W₃Ir₂Ni [P4/mmm] was studied in HSE03, where its B_0 equals 335 GPa. Mn₂Pt₃Au₃ [Pmmm] was studied in DFT (PBEsol), where its B_0 equals 202 GPa. Within r²SCAN+rVV10, Hf4ZrSe8Te2 [P3m1] is found to have a cell volume per atom of 26 Å^3/atom. Sr₃Ga₃Ge₂TaO₁₄ [P321] (+3% biaxial strain parallel to (0001), zero out-of-plane strain) was studied in r²SCAN+D3(BJ) (remark: doubtful), where its m_h* (harmonic average over directions) equals 3.243 mₑ. Within DFT (PBEsol), La₉Ir₂Sn₃ [P-3m1] is found to have an electronic DOS in a window of about ±0.4 eV centered on the Fermi energy of 0.931 states/eV per atom. ferric bromide (FeBr₃) [R-3] was studied in HSE06 hybrid DFT (remark: not the ground state), where its maximum local spin moment equals 4.098 μB. As measured, it has an ordered moment of 4.9 μB (single crystal, for Fe, 4.8 K, single-crystal neutron diffraction). Within rVV10, SbO2IF8 [P21/c] (at 4 GPa) is found to have a theoretical E_g (direct) of 1.914 eV. Within r2SCAN meta-GGA, Pb₂MgSnSe₂S₂ [Pm] (remark: doubtful: it includes the strain energy of another functional's geometry) is found to have an E_form of -0.8 eV atom⁻¹. Within MACE-MPA-0 (machine-learned potential), BaCuSO [Pmmm] (remark: without LO-TO splitting) is found to have a highest phonon wavenumber at q = 0 (without LO–TO splitting) of 395 cm⁻¹. Within HSE06+D3(BJ), NbSn₂Te₃SSe₂ [Cm] is found to have a theoretical band-gap energy of 0.0 eV. ZrMoSn2S8 [C2/m] (-2.4% uniaxial strain along [100]) was studied in AM05, where its theoretical band-gap energy equals 0.0 eV. Mg₃RuPd₂Sn₃ [P-62m] was studied in PET-OMAD-S (machine-learned potential), where its shear modulus (VRH average) equals 42.05 GPa, its E_VRH equals 110.7 GPa, its elastic modulus C11 equals 166.8 GPa, its elastic modulus C12 equals 93.34 GPa, its elastic modulus C13 equals 69.86 GPa and its elastic modulus C33 equals 124.3 GPa. Pt₇Co [Fm-3m] was studied in DFT (PBEsol), where its theoretical band-gap energy equals 0.0 eV. Within DSH+SOC, γ-tellurium(IV) oxide [P2₁2₁2₁] (uniaxial [001] strain of +2%, laterally clamped) is found to have a median optical excitation energy of 8.924 eV. Within DFT (PBEsol), TiVCr [Imma] is found to have a cell volume per atom of 14 Å^3/atom. Within r²SCAN+D3(BJ), CuGaSeTe [R3m] is found to have a lowest ω_opt(Γ) (< 0 if imaginary) of -46.43 cm⁻¹.